hafnium zirconium tin sulfide (Hf$_2$ZrSnS$_8$) (P2/m, No. 10) / MACE-MPA-0+D3(BJ) (machine-learned potential) (remark: without LO-TO splitting) / highest optical phonon frequency at Γ: 331 cm-1
osbornite (TiN), shear strain of +5.4% between the [110] and [001] directions / MEAM (force field) (remark: without LO-TO splitting) / highest optical phonon frequency at Γ: 481 cm-1
Mg3P2 (P-3m1) / DFT (PBEsol) (remark: without LO-TO splitting) / highest optical phonon frequency at Γ: 339 cm-1
BaFeSTe (Pmm2, No. 25) / PET-OMat-S (machine-learned potential) (remark: doubtful: it relaxed to a cell whose proportions differ from the given one's by over 8%; without LO-TO splitting) / highest optical phonon frequency at Γ: 347 cm-1
hexagonal CdTe, under 0.5 GPa / Stillinger-Weber (force field) (remark: without LO-TO splitting) / highest optical phonon frequency at Γ: 206 cm-1; vs lab value: CdTe (F-43m) at ambient pressure: highest zone-centre phonon 141 cm⁻¹ (Raman scattering)
K$_3$HI$_2$ (P4/mmm, No. 123), fixed Rb$_3$HI$_2$ cell / PBE+D3(BJ) (remark: without LO-TO splitting) / highest optical phonon frequency at Γ: 627 cm-1
Na-Mg-Sn compound Na$_2$MgSn (P6$_3$/mmc, No. 194) / BLYP (remark: without LO-TO splitting) / highest optical phonon frequency at Γ: 247 cm-1
ordered Ge$_{0.125}$Si$_{0.875}$ (P$\bar{4}$3m, No. 215), (001) in-plane biaxial strain of -0.75% / GFN1-xTB (tight binding) (remark: without LO-TO splitting) / highest optical phonon frequency at Γ: 446 cm-1